Simulation summary

SrPbHgO2Cl2 (Cm), on the lattice of BaPbHgO2Cl2 / HSE06 / theoretical smallest direct gap 4.133 eV / shear modulus (Hill average) 7.61 GPa / Young's modulus (Hill average) 20.06 GPa / Poisson's ratio (Hill average) 0.317 / longitudinal speed of sound in a polycrystal 2.192 km/s / transverse speed of sound in a polycrystal 1.134 km/s
Al2TaC2 (Immm) / r²SCAN / lattice constant a 3.093 Å / lattice constant b 4.018 Å / lattice constant c 9.538 Å / density 7.255 g/cm³ / mean distance to the nearest neighbour 2.057 Å / shortest distance from Ta to its first shell of neighbours 2.183 Å
CdAsP (R3m) / PET-OMAD-S (machine-learned potential) / formation energy 0.15 eV/atom
VZnCd2Ga3 (C2/m) / vdW-DF2 (remark: doubtful: it includes the strain energy of another functional's geometry) / formation energy 0.23 eV/atom
Al4Si2SeS (I-42m) / PBE0 (remark: doubtful: it includes the strain energy of another functional's geometry) / energy relative to the I-4 order 10.97 meV/atom
ZnWO4 (P2/c), +2% uniaxial strain along [001], other dimensions held / r²SCAN / theoretical band gap 3.25 eV
RbTl2TaSe4 (I-42m) / HSE06 / theoretical smallest direct gap 2.936 eV / hole mass (harmonic mean over directions) 0.531 m_e
Sn2SeTe, free-standing 2D crystal / LDA / hole mass (harmonic mean over directions) 0.096 m_e
InS (I4/mmm) / WC / volume 21.6 Å³/atom [measured: InS (Pnnm): volume 23.29 Å³/atom (diffraction)]
Y4ScSb5 (I4/m) / PBEsol / volume 27.8 Å³/atom
Ca2Ag2GaSn3 (Cm), at 0.5 GPa / SevenNet-l3i5 (machine-learned potential) / bulk modulus 51 GPa
Ir2BC3 (Fmm2) / SCAN+rVV10 (remark: doubtful: it includes the strain energy of another functional's geometry) / formation energy 0.32 eV/atom
beta-ZrSi (Cmcm), +0.75% uniaxial strain along [100] / PET-OMAD-S (machine-learned potential) / energy relative to the unstrained cell 0.443 meV/atom / uniaxial stress, positive in tension 1.105 GPa
SnS (Fm-3m), on the lattice of GeS / LDA / theoretical band gap 0.00 eV [measured: unstrained SnS (orthorhombic, distorted NaCl): band gap 1.09 eV (300 K, direct)]
TiSi3NbC5 (P3m1), +1% uniaxial strain along [0001], other dimensions held / GAM / density of states within about 0.2 eV of the Fermi level 0.299 states/eV per atom / energy relative to the unstrained cell 1.124 meV/atom / uniaxial stress, positive in tension 3.715 GPa
AgPbSeBr (P4/nmm) / MACE-MPA-0 (machine-learned potential) (remark: doubtful: it includes the strain energy of another functional's geometry) / formation energy -0.20 eV/atom
YSn2 (Cmcm), +1.2% biaxial strain in the (001) plane / r²SCAN / volume 26.8 Å³/atom
Mo4S5Se2Te (P3m1) / rev-vdW-DF2 / volume 19.3 Å³/atom
Hf4Co2NiPt (Pm) / PBEsol / theoretical band gap 0.00 eV
C5H4O3 (P2_1/c), at 8 GPa / r2SCAN+D3(BJ) (remark: doubtful: the cell isn't fully relaxed) / theoretical smallest direct gap 3.353 eV
Ta6GaAl (P-6m2) / HSEsol / theoretical band gap 0.00 eV
CuGaCl4 (I-4) / HSE06 / volume 28.4 Å³/atom [measured: CuGaCl4 (P-42c): volume 24.90 Å³/atom (288 K, diffraction)]
VAg3 (Pm-3m) / PBEsol / density of states within about 0.2 eV of the Fermi level 0.701 states/eV per atom / mean Fermi velocity 3.585 10⁵ m/s / spin polarisation near the Fermi level 30.65 % / largest spin moment on one atom 2.587 μB
Sc4PtPd2Zn (R-3m) / r2SCAN+rVV10 / formation energy -0.91 eV/atom
Sc2TiPd (P4/mmm) / LDA / formation energy -0.39 eV/atom
Zr6GeSb2 (P-6) / r²SCAN / volume 22.0 Å³/atom
Pd2CuSn (P4/mmm), on the lattice of Pd2AgSn / MACE-MPA-0 (machine-learned potential) / lowest optical phonon at the zone centre (negative if imaginary) 45.92 cm⁻¹
HgHfO3 (R-3), at 6 GPa / r²SCAN / lattice constant a 5.554 Å / lattice constant c 14.70 Å / density 10.83 g/cm³ / mean distance to the nearest neighbour 2.072 Å / mean distance from the Hg site to its 6 nearest neighbours 2.398 Å
trigonal Se (P3_221) / MACE-MPA-0+D3(BJ) (machine-learned potential) / shear modulus (Hill average) 7.22 GPa / Young's modulus (Hill average) 19.41 GPa / elastic constant C11 25.30 GPa / elastic constant C12 12.84 GPa / elastic constant C13 18.75 GPa / elastic constant C33 48.70 GPa [measured: shear modulus 9 GPa, Young's modulus 23.4 GPa (trigonal, isotropic value calculated from elastic data), C11 18.7 GPa (hexagonal, single crystal, 300 K), C12 7.1 GPa (hexagonal, single crystal, 300 K), C13 20.2 GPa (single crystal), C33 74.1 GPa]
Mn2Pt2Ni3 (Cmmm) / PBEsol / magnetic moment 0.41 μB/atom
Co5Ni3 (Cmmm) / PET-OMat-S (machine-learned potential) / volume 10.8 Å³/atom
LaPbO2Br (I4mm) / r²SCAN / elastic Debye temperature 209.8 K